DFT results

At the LDA level, BaHgO2 in R-3m (-1.5% biaxial strain in the (0001) plane) shows a computed band gap Eg of 2.2 eV.

At the r2SCAN level, B2 PdCu in Pm-3m shows a mean atomic volume of 13 Å3/atom. In the lab, PdCu (Pm-3m) shows a volume of 13.34 Å³/atom (diffraction).